First-principles data

Q: What does PET-MAD, harmonic (on a structure that the potential relaxed and DFT didn't) give for Zr2TiSe2S4 [P-3m1]?
A: The lowest optical phonon at Γ (negative if imaginary) by a learned potential is 16 cm⁻¹, the highest phonon at Γ without the LO shift by a learned potential is 352 cm⁻¹, the lowest phonon among the waves that double the cell (negative if imaginary) by a learned potential is -41 cm⁻¹, the most imaginary phonon (negative, or 0 if there is none) by a learned potential is -41 cm⁻¹ and the top of the phonon spectrum by a learned potential is 352 cm⁻¹.

Task: estimate the a learned potential, harmonic, on a structure that the potential relaxed and DFT didn't result for hexagonal potassium barium calcium arsenide K₂BaCaAs₂ [P6̄m2, no. 187].
Answer: lowest optical phonon at Γ (negative if imaginary) by a learned potential 21 cm⁻¹, highest phonon at Γ without the LO shift by a learned potential 168 cm⁻¹, lowest phonon among the waves that double the cell (negative if imaginary) by a learned potential -51 cm⁻¹, most imaginary phonon (negative, or 0 if there is none) by a learned potential -51 cm⁻¹ and top of the phonon spectrum by a learned potential 197 cm⁻¹

Q: What does a learned potential, harmonic, on a structure that the potential relaxed and DFT didn't give for orthorhombic barium calcium bromide BaCa₂Br₆ [Pnma, no. 62]?
A: The lowest optical phonon at Γ (negative if imaginary) by a learned potential is 24 cm⁻¹, the highest phonon at Γ without the LO shift by a learned potential is 241 cm⁻¹, the lowest phonon among the waves that double the cell (negative if imaginary) by a learned potential is 15 cm⁻¹, the most imaginary phonon (negative, or 0 if there is none) by a learned potential is 0 cm⁻¹, the top of the phonon spectrum by a learned potential is 256 cm⁻¹ and the mean phonon frequency by a learned potential is 110 cm⁻¹.

Task: estimate the a learned potential, harmonic, on a structure that the potential relaxed and DFT didn't result for RhH3 [Immm].
Answer: lowest optical phonon at Γ (negative if imaginary) by a learned potential 150 cm⁻¹, highest phonon at Γ without the LO shift by a learned potential 1375 cm⁻¹, lowest phonon among the waves that double the cell (negative if imaginary) by a learned potential 46 cm⁻¹, most imaginary phonon (negative, or 0 if there is none) by a learned potential 0 cm⁻¹, top of the phonon spectrum by a learned potential 1391 cm⁻¹ and mean phonon frequency by a learned potential 794 cm⁻¹

Q: What does PET-MAD, harmonic, on a structure that the potential relaxed and DFT didn't give for monoclinic RhTcGeAs [P2₁/m, no. 11]?
A: The lowest optical phonon at Γ (negative if imaginary) by a learned potential is 99 cm⁻¹, the highest phonon at Γ without the LO shift by a learned potential is 285 cm⁻¹, the lowest phonon among the waves that double the cell (negative if imaginary) by a learned potential is 66 cm⁻¹, the most imaginary phonon (negative, or 0 if there is none) by a learned potential is 0 cm⁻¹, the top of the phonon spectrum by a learned potential is 290 cm⁻¹ and the mean phonon frequency by a learned potential is 176 cm⁻¹.

Q: What does PET-OMat, harmonic (on a structure that the potential relaxed and DFT didn't) give for rhombohedral Gd₃NaAs₂S₂ [R3̄m, no. 166]?
A: The lowest optical phonon at Γ (negative if imaginary) by a learned potential is 21 cm⁻¹, the highest phonon at Γ without the LO shift by a learned potential is 265 cm⁻¹, the lowest phonon among the waves that double the cell (negative if imaginary) by a learned potential is 13 cm⁻¹, the most imaginary phonon (negative, or 0 if there is none) by a learned potential is 0 cm⁻¹, the top of the phonon spectrum by a learned potential is 265 cm⁻¹ and the mean phonon frequency by a learned potential is 139 cm⁻¹.

Task: estimate the a learned potential, harmonic, on a structure that the potential relaxed and DFT didn't result for tetragonal TiCl₂F [P4₂/mmc, no. 131].
Answer: lowest optical phonon at Γ (negative if imaginary) by a learned potential 39 cm⁻¹, highest phonon at Γ without the LO shift by a learned potential 588 cm⁻¹, lowest phonon among the waves that double the cell (negative if imaginary) by a learned potential 26 cm⁻¹, most imaginary phonon (negative, or 0 if there is none) by a learned potential 0 cm⁻¹, top of the phonon spectrum by a learned potential 701 cm⁻¹ and mean phonon frequency by a learned potential 233 cm⁻¹

Q: What does a learned potential, harmonic, on a structure that the potential relaxed and DFT didn't give for tetragonal rhodium cobalt germanide Rh₂CoGe [I4/mmm, no. 139]?
A: The lowest optical phonon at Γ (negative if imaginary) by a learned potential is 123 cm⁻¹, the highest phonon at Γ without the LO shift by a learned potential is 248 cm⁻¹, the lowest phonon among the waves that double the cell (negative if imaginary) by a learned potential is -62 cm⁻¹, the most imaginary phonon (negative, or 0 if there is none) by a learned potential is -62 cm⁻¹ and the top of the phonon spectrum by a learned potential is 268 cm⁻¹.

Q: What does PET-OMat, harmonic (on a structure that the potential relaxed and DFT didn't) give for tetragonal CrRbF₃ perovskite (element: Cr)?
A: The lowest optical phonon at Γ (negative if imaginary) by a learned potential is 42 cm⁻¹, the highest phonon at Γ without the LO shift by a learned potential is 471 cm⁻¹, the lowest phonon among the waves that double the cell (negative if imaginary) by a learned potential is 50 cm⁻¹, the most imaginary phonon (negative, or 0 if there is none) by a learned potential is 0 cm⁻¹, the top of the phonon spectrum by a learned potential is 503 cm⁻¹ and the mean phonon frequency by a learned potential is 193 cm⁻¹.

Q: What does PET-OMat, harmonic (on a structure that the potential relaxed and DFT didn't) give for cubic rubidium mercury manganese chloride Rb₂HgMnCl₆ [Fm3̄m, no. 225]?
A: The lowest optical phonon at Γ (negative if imaginary) by a learned potential is -43 cm⁻¹, the highest phonon at Γ without the LO shift by a learned potential is 224 cm⁻¹, the lowest phonon among the waves that double the cell (negative if imaginary) by a learned potential is -42 cm⁻¹, the most imaginary phonon (negative, or 0 if there is none) by a learned potential is -43 cm⁻¹, the top of the phonon spectrum by a learned potential is 234 cm⁻¹ and the frequency of the octahedra's tilt (negative if imaginary) by a learned potential is -43 cm⁻¹.

Task: estimate the a learned potential, harmonic, on a structure that the potential relaxed and DFT didn't result for Mg2B3H13 [Cc].
Answer: lowest optical phonon at Γ (negative if imaginary) by a learned potential 36 cm⁻¹, highest phonon at Γ without the LO shift by a learned potential 2485 cm⁻¹, lowest phonon among the waves that double the cell (negative if imaginary) by a learned potential 23 cm⁻¹, top of the phonon spectrum by a learned potential 2490 cm⁻¹, mean phonon frequency by a learned potential 1080 cm⁻¹ and ratio of the lowest phonon gap's upper edge to its lower (1 if there is no gap) by a learned potential 1.26

Q: What does PET-MAD, harmonic (on a structure that the potential relaxed and DFT didn't) give for monoclinic KSb₃F₁₀ [Cm, no. 8]?
A: The lowest optical phonon at Γ (negative if imaginary) by a learned potential is 21 cm⁻¹, the highest phonon at Γ without the LO shift by a learned potential is 564 cm⁻¹, the lowest phonon among the waves that double the cell (negative if imaginary) by a learned potential is -16 cm⁻¹, the most imaginary phonon (negative, or 0 if there is none) by a learned potential is -17 cm⁻¹ and the top of the phonon spectrum by a learned potential is 587 cm⁻¹.

Task: estimate the PET-MAD, harmonic, on a structure that the potential relaxed and DFT didn't result for monoclinic TiTh₂GeF₁₆ [Pm, no. 6].
Answer: lowest optical phonon at Γ (negative if imaginary) by a learned potential -36 cm⁻¹, highest phonon at Γ without the LO shift by a learned potential 740 cm⁻¹, lowest phonon among the waves that double the cell (negative if imaginary) by a learned potential -42 cm⁻¹, most imaginary phonon (negative, or 0 if there is none) by a learned potential -42 cm⁻¹ and top of the phonon spectrum by a learned potential 755 cm⁻¹

Q: What does PET-OMat, harmonic (on a structure that the potential relaxed and DFT didn't) give for hexagonal lanthanum nickel aluminum iodide La₈Ni₄Al₄I₃ [P6̄m2, no. 187]?
A: The lowest optical phonon at Γ (negative if imaginary) by a learned potential is 41 cm⁻¹, the highest phonon at Γ without the LO shift by a learned potential is 368 cm⁻¹, the lowest phonon among the waves that double the cell (negative if imaginary) by a learned potential is 23 cm⁻¹, the most imaginary phonon (negative, or 0 if there is none) by a learned potential is 0 cm⁻¹, the top of the phonon spectrum by a learned potential is 373 cm⁻¹ and the mean phonon frequency by a learned potential is 124 cm⁻¹.

Task: estimate the PET-MAD, harmonic (on a structure that the potential relaxed and DFT didn't) result for orthorhombic As₂O₃ [P2₁2₁2₁, no. 19].
Answer: lowest optical phonon at Γ (negative if imaginary) by a learned potential 20 cm⁻¹, highest phonon at Γ without the LO shift by a learned potential 803 cm⁻¹, lowest phonon among the waves that double the cell (negative if imaginary) by a learned potential 14 cm⁻¹ and top of the phonon spectrum by a learned potential 806 cm⁻¹
Experiment gives As2O3 (P21/c) a highest zone-centre phonon of 814 cm⁻¹ (Raman).

Task: estimate the PET-MAD, harmonic (on a structure that the potential relaxed and DFT didn't) result for monoclinic Hg₄SeS₃ [Pm, no. 6].
Answer: lowest optical phonon at Γ (negative if imaginary) by a learned potential 27 cm⁻¹, highest phonon at Γ without the LO shift by a learned potential 340 cm⁻¹, lowest phonon among the waves that double the cell (negative if imaginary) by a learned potential 14 cm⁻¹, most imaginary phonon (negative, or 0 if there is none) by a learned potential 0 cm⁻¹, top of the phonon spectrum by a learned potential 355 cm⁻¹ and mean phonon frequency by a learned potential 136 cm⁻¹

Q: What does PET-MAD, harmonic (on a structure that the potential relaxed and DFT didn't) give for monoclinic cesium magnesium tin sulfide Cs₂MgSnS₄ [C2, no. 5]?
A: The lowest optical phonon at Γ (negative if imaginary) by a learned potential is 29 cm⁻¹, the highest phonon at Γ without the LO shift by a learned potential is 395 cm⁻¹, the lowest phonon among the waves that double the cell (negative if imaginary) by a learned potential is 23 cm⁻¹, the most imaginary phonon (negative, or 0 if there is none) by a learned potential is 0 cm⁻¹, the top of the phonon spectrum by a learned potential is 398 cm⁻¹ and the mean phonon frequency by a learned potential is 166 cm⁻¹.

Q: What does a learned potential, harmonic, on a structure that the potential relaxed and DFT didn't give for tetragonal thallium indium selenide TlInSe₂ [I4̄m2, no. 119] (element: Tl)?
A: The lowest optical phonon at Γ (negative if imaginary) by a learned potential is 36 cm⁻¹, the highest phonon at Γ without the LO shift by a learned potential is 219 cm⁻¹, the lowest phonon among the waves that double the cell (negative if imaginary) by a learned potential is 22 cm⁻¹, the most imaginary phonon (negative, or 0 if there is none) by a learned potential is 0 cm⁻¹, the top of the phonon spectrum by a learned potential is 249 cm⁻¹ and the mean phonon frequency by a learned potential is 106 cm⁻¹.